{"formula": "AlNi", "sg": "R-3m", "case": "lattice fixed to that of NiPt", "xc": "PBE", "total magnetic moment per atom [Bohr magnetons per atom]": 0.00}
{"formula": "CrNaSe2", "sg": "R-3m", "case": "(0001)-plane biaxial strain: +3%, cell clamped out of plane", "lab value": "unstrained CrNaSe2 (R-3m): saturation moment per atom = 0.75 μB (single crystal, in a saturating field, 2 K, SQUID magnetometry)", "xc": "LDA", "total magnetic moment per atom [Bohr magnetons per atom]": 0.75}
{"formula": "Co11Ta5", "sg": "P4mm", "xc": "PBEsol", "total magnetic moment per atom [Bohr magnetons per atom]": 0.21}
{"formula": "Mn6YGe6", "sg": "P6/mmm", "xc": "PBE", "total magnetic moment per atom [Bohr magnetons per atom]": 0.00}